Computed values

At the r2SCAN+D3(BJ)-ATM level, Li$_6$SbO$_5$I [F-43m] shows a theoretical smallest direct gap of 2.983 eV.
At the LAK level, CsIn$_4$Br$_5$ [I4/m] (in the CsIn$_4$I$_5$ lattice) shows a theoretical smallest direct gap of 2.621 eV.
At the DFT-r2SCAN level, SiSe$_2$ [P6$_3$22] shows a theoretical smallest direct gap of 0.919 eV.
At the DFT-HSE06 level, SeO$_2$ [P2$_1$2$_1$2$_1$] shows a theoretical smallest direct gap of 4.760 eV.
According to DFT-HSE06, Mg$_2$Zn$_2$S$_3$Te [Amm2] (-2.4% [010] uniaxial strain) has a theoretical smallest direct gap of 2.029 eV, an E$_{strained}$ − E$_{unstrained}$ of 2.976 meV per atom and a σ (uniaxial, tension positive) of -1.697 GPa.
At the DFT-HSE06 level, LuIn$_6$GaN$_8$ [P3m1] shows a theoretical smallest direct gap of 1.130 eV.
According to HISS, BaSe$_2$S [P-42$_1$m] (-3% [100] uniaxial strain) has a theoretical smallest direct gap of 2.299 eV.
At the DFT-HSE06 level, Ge$_2$Si [I-4m2] shows a theoretical smallest direct gap of 1.061 eV.
At the HSE12s level, Zr$_2$SnS$_5$Se [P3m1] (at 1 GPa) shows a theoretical smallest direct gap of 1.895 eV.
According to DSH, K2SnCd2Te4 [C2/m] has a theoretical smallest direct gap of 2.088 eV.
At the DD-RSH-CAM level, Mg$_3$ZnO$_4$ [P4/nmm] ((001)-plane biaxial strain: -2.25%) shows a theoretical smallest direct gap of 7.127 eV.
At the DFT-HSE06 level, RbCdClBr2 [P21/m] (+0.75% biaxial strain in the (001) plane) shows a theoretical smallest direct gap of 4.302 eV.
According to AM05, LiSr$_2$PO [P4/mmm] (in the LiSr$_2$AsO lattice) (remark: doubtful: the gap is so narrow that the bands may be crossed or inverted) has a theoretical smallest direct gap of 0.100 eV.
At the BEEF-vdW level, BiScO$_3$ [R3c] shows a theoretical smallest direct gap of 3.389 eV.
At the WC level, Ge$_5$Si$_3$ [Pm] ((001)-plane biaxial strain: +2.4%) (remark: doubtful: the gap is so narrow that the bands may be crossed or inverted) shows a theoretical smallest direct gap of 0.123 eV.
At the r2SCAN0 level, As$_2$S$_3$ [Pmn2$_1$] shows a theoretical smallest direct gap of 3.710 eV. Experiment gives As2S3 (phase not stated) a smallest direct gap of 2.8 eV (single crystal, absorption).
At the DD-r2SCANH level, SrGeS$_2$ [R-3m] shows a theoretical smallest direct gap of 2.489 eV.
According to DD-r2SCANH+SOC, KNaCdSe2 [I-4m2] has a theoretical smallest direct gap of 2.583 eV.
According to DFT-HSE06, GaAl2N3 [Imm2] (+0.75% uniaxial strain along [001]) has a theoretical smallest direct gap of 4.570 eV. Experiment gives GaAl2N3 (alloy, P63mc) a band gap of 4.87 eV (film, optical transmittance and reflectance).
At the evGW0@r2SCAN level, AgAsO$_3$ [C2/m] shows a theoretical smallest direct gap of 2.203 eV.
According to DFT-HSE06, Cd2AgGaTe4 [I-42m] has a theoretical smallest direct gap of 1.344 eV.
At the DFT-HSE06 level, wolframite-type ZnWO$_4$ ([010] axis strained by +2%, remaining dimensions unchanged) shows a theoretical smallest direct gap of 4.539 eV, an E$_{strained}$ − E$_{unstrained}$ of 2.342 meV per atom and a σ (uniaxial, tension positive) of 3.324 GPa.
At the vdW-DF2 level, La$_2$Te$_2$S [R-3m] shows a theoretical smallest direct gap of 1.358 eV.
According to vdW-DF-C09, AlBN2 [R3m] (at 15 GPa) has a theoretical smallest direct gap of 3.761 eV.
At the DFT-HSE06 level, In$_2$Al$_3$N$_5$ [R-3m] (-1% [11-20] uniaxial strain) shows a theoretical smallest direct gap of 3.641 eV.
At the DFT-HSE06 level, Cs$_2$CdO$_2$ [I4/mmm] shows a theoretical smallest direct gap of 3.064 eV.
According to MN12-SX, SrBe$_2$N$_2$ [I4/mcm] has a theoretical smallest direct gap of 3.226 eV.
According to DFT-HSE06, GaAlNP [Pmc2$_1$] (at 6 GPa) has a theoretical smallest direct gap of 1.308 eV.
At the DFT-r2SCAN level, SrZnO2 [Pnma] (at 8 GPa) shows a theoretical smallest direct gap of 2.956 eV. As measured, SrZnO2 (Pnma) has a band gap of 3.95 eV (nanostructure, optical absorption edge).
At the DFT-PBEsol level, CaZrN$_2$ [R-3m] ((0001)-plane biaxial strain: +1%) shows a theoretical smallest direct gap of 1.027 eV.
According to HSE06+D3(BJ), ZrS$_2$ [R-3m] has a theoretical smallest direct gap of 2.487 eV.
According to DFT-r2SCAN, Na$_2$Ga$_2$Se$_3$Te [C2] has a theoretical smallest direct gap of 2.296 eV.